As measured, ZnGeN2 (Pna21) has a band gap of 3.2 eV (powder, diffuse reflectance at room temperature).
Q: What does DFT-PBE give for orthorhombic zinc germanium dinitride in Pna2_1, orthorhombic?
A: The theoretical VBM–CBM gap is 1.89 eV.

Measurements on SiO2 (phase not stated) find a band gap of 9.0 eV (indirect).
Task: estimate the HSE06@PBE result for silicon dioxide in Cc, monoclinic.
Answer: theoretical VBM–CBM gap 7.42 eV

In experiments on unstrained Li (R-3m), the band gap is 0 eV (a metal, no gap).
Task: estimate the DFT-PBEsol result for 9R metallic lithium in R-3m, rhombohedral (+2% [0001] uniaxial strain).
Answer: theoretical VBM–CBM gap 0.00 eV

Q: What does RPBE give for thortveitite (scandium pyrosilicate) in C2/m, monoclinic?
A: The theoretical VBM–CBM gap is 4.38 eV.

Task: estimate the HSE06@PBE result for aluminium niobate in P2_1/c, monoclinic (under 9 GPa).
Answer: theoretical VBM–CBM gap 3.57 eV

Q: What does HSE06@PBE give for BiF5 in P63/mmc?
A: The theoretical VBM–CBM gap is 4.13 eV.

Task: estimate the HSE06@PBE result for Sn3Ge2SiN8 in Pm (+1.5% uniaxial strain along [100], other dimensions held).
Answer: theoretical VBM–CBM gap 1.91 eV

In the lab, unstrained InP (F-43m) shows a band gap of 1.29 eV (298 K).
Q: What does DFT-HSE06 give for zinc-blende InP in F-43m (+2% uniaxial strain along [111])?
A: The theoretical VBM–CBM gap is 1.15 eV.

Q: What does DFT-PBE give for V6PN2 in P312, trigonal?
A: The theoretical VBM–CBM gap is 0.00 eV.

In the lab, unstrained TiZrBa2O6 (alloy, Pm-3m) shows a band gap of 3.3 eV (diffuse reflectance).
Task: estimate the B3LYP result for TiZrBa2O6 in P4mm, tetragonal ((001) in-plane biaxial strain of -1.5%).
Answer: theoretical VBM–CBM gap 4.41 eV

Task: estimate the PBE+D3(BJ) result for SnZrS3Se in P3m1, trigonal (under 1.5 GPa).
Answer: theoretical VBM–CBM gap 0.39 eV

Q: What does DFT-PBE give for In2Al5BN8 in P3m1?
A: The theoretical VBM–CBM gap is 0.91 eV.

Q: What does PBE0@PBE give for MgHgSe2 in R3m (at 4.5 GPa)?
A: The theoretical VBM–CBM gap is 1.89 eV.

Task: estimate the DFT (LDA) result for spinel cadmium indium oxide in Fd-3m, cubic.
Answer: theoretical VBM–CBM gap 0.75 eV

Q: What does rSCAN give for CaCdF4 in P4/mmm?
A: The theoretical VBM–CBM gap is 4.69 eV.

Task: estimate the PBE0@PBE result for Al4CdO7 in C2/c, monoclinic (+2.4% strain along the [100] axis, no transverse cell relaxation).
Answer: theoretical VBM–CBM gap 5.44 eV